Calculations on α-Bi2O3 with r²SCAN0 yield an atomic volume of 16.7 Å3/atom. Experimentally, Bi2O3 (P21/c) has a volume of 16.51 Å³/atom (diffraction).
With PBE0, we obtain for cubic Laves phase GdFe2 a spin contribution to the Gd magnetic moment of 7.79 μ_B and a spin contribution to the Fe magnetic moment of 2.99 μ_B.
Calculations on LiNbO3-type LiTaO3 with SCAN yield a lattice parameter a of 5.121 Å and a lattice parameter c of 13.779 Å. When it is measured, a = 5.153, c = 13.78 Å (rhombohedral perovskite).
With vdW-DF2, we obtain for the scandium fluoride ScF3 (Pm-3m) a C33 of 230 GPa, a C44 of 18.3 GPa and a C66 of 18.3 GPa.
Calculations on LiH (Fm-3m) with PBE0 yield a TO(Γ) frequency of 605 cm-1. As measured, it has a zone-centre TO phonon of 584 cm⁻¹ (table mostly at 300 K).
With vdW-DF2, we obtain for PbFCl-type SrClF a formation energy of -3.62 eV per atom.
Calculations on tarapacaite (K2CrO4) with revPBE (remark: it relaxed far from the starting structure; of the electrons alone, at long wavelengths) yield a RI of 1.56 and a birefringence Δn of 0.00287. In the lab, it shows a refractive index of 1.74 (orthorhombic, at 589 nm, 298 K, anisotropic crystal).
Calculations on the zirconium boride ZrB12 (Fm-3m) with HSE06+D3 yield a C33 of 477 GPa, a C44 of 284 GPa and a C66 of 284 GPa. In the lab, ZrB12 (Fm-3m) shows a C44 of 265 GPa (low-temperature measurement).
With rev-vdW-DF2, we obtain for the potassium molybdenum oxide K3Mo10O30 (C2/m) a longitudinal wave velocity v_l of 4.85 km/s, a transverse sound speed c_T of 2.90 km/s and a Debye temperature (Θ_D) of 360 K. Experiment gives K0.30MoO3 (alloy, C2/m) a Debye temperature of 320 K (calorimetric, low-temperature specific heat).
Calculations on Li2In2GeSe6 (Cc) with r²SCANh yield a lattice parameter a of 12.840 Å, a lattice parameter b of 7.525 Å, a lattice parameter c of 12.765 Å and a β of 109.72 °. When it is measured, a = 12.723, b = 7.453, c = 12.67 Å (single crystal, 296 K, single-crystal diffraction, on the paper's own axes).
With vdW-DF2, we obtain for siderite (FeCO3) (R-3c) an atomic volume of 10.4 Å3/atom. Experiment gives it a volume of 9.75 Å³/atom (diffraction).
With BEEF-vdW, we obtain for RbPb2Br5 (I4/mcm) an atomic volume of 36.0 Å3/atom. When it is measured, the volume is 32.05 Å³/atom (diffraction).
With optB86b-vdW, we obtain for L12 CrPt3 (Pm-3m) a formation energy of -0.24 eV per atom.
With PBE+D3, we obtain for layered perovskite Sr2Nb2O7 (Cmc21) (remark: of the electrons alone, at long wavelengths) a RI of 2.17 and a birefringence Δn of 0.153. Experimentally, it has a refractive index of 2.16 (at 589 nm, middle principal value).
With hybrid DFT (HSE06), we obtain for the cesium copper niobium selenide Cs2CuNbSe4 (Fddd) (after r2SCAN+rVV10 structural relaxation) a theoretical lowest direct bandgap of 2.91 eV.
With MS2, we obtain for chalcopyrite AgGaS2 (I-42d) a lattice parameter a of 5.753 Å and a lattice parameter c of 10.404 Å. In experiments on AgGaS2 (I-42d), a = 5.74, c = 10.27 Å (experiment).